Computed values

HSE06 run on tetragonal La₂AlTaO₄N₂ (I4/mmm) finished: calculated minimum direct band gap = 3.07 eV, theoretical density = 7.95 g/cc, decomposition energy ΔEd (compound minus competing phases) = 134 meV/atom
r²SCAN+U run on Fe7V3O16 (P1) finished: calculated minimum direct band gap = 0.36 eV
HSE06 run on monoclinic AlB₃C₃ (C2/m) finished: calculated minimum direct band gap = 2.39 eV
r²SCAN run on Mg2ZrO4 (P2/c) finished: calculated minimum direct band gap = 4.98 eV
r²SCAN+U run on SrMgVF6 (Cccm) finished: calculated minimum direct band gap = 3.14 eV
HSE06 run on orthorhombic intermetallic Cs₂NaInBi₂ (Ibam) finished: calculated minimum direct band gap = 0.79 eV, calculated band gap in the presence of spin-orbit coupling = 0.12 eV
HSE06 run on orthorhombic sodium ferrite (NaFeO₂) (Fdd2) finished: calculated minimum direct band gap = 4.45 eV, theoretical density = 3.15 g/cc, decomposition energy ΔEd (compound minus competing phases) = 85 meV/atom; vs experimental value: NaFeO2 (phase not stated): density = 4.05 g/cm³
HSE06 run on triclinic MgB₁₂H₉ (P1) finished: calculated minimum direct band gap = 4.17 eV
HSE06 run on Ag2Th2N2TeSe (R3m) finished: calculated minimum direct band gap = 0.94 eV
HSE06 run on beta-tellurium(IV) oxide (Pbca) finished: calculated minimum direct band gap = 3.34 eV; vs experimental value: optical gap = 3.7 eV (optical absorption)
r²SCAN+rVV10 run on rhombohedral thallium antimony disulfide (TlSbS₂) (R3̄m) finished: calculated minimum direct band gap = 0.23 eV; vs experimental value: TlSbS2 (P-1): smallest direct gap = 1.69 eV (300 K, reflectivity)
r²SCAN+U run on triclinic cobalt molybdenum fluoride CoMoF₅ (P1̄) finished: calculated minimum direct band gap = 2.94 eV
HSE06 run on rhombohedral K₄CdSbP (R3m) finished: calculated minimum direct band gap = 1.37 eV, calculated band gap in the presence of spin-orbit coupling = 1.22 eV
HSE06 run on CsHgBi (P21/m) finished: calculated minimum direct band gap = 1.08 eV, calculated band gap in the presence of spin-orbit coupling = 1.00 eV
HSE06 run on Be3Zn3P4 (P-43m) finished: calculated minimum direct band gap = 0.42 eV
HSE06 run on triclinic aluminum tantalum vanadium oxide Al₆TaV₃O₁₆ (P1) finished: calculated minimum direct band gap = 3.28 eV, theoretical density = 4.46 g/cc, decomposition energy ΔEd (compound minus competing phases) = 23 meV/atom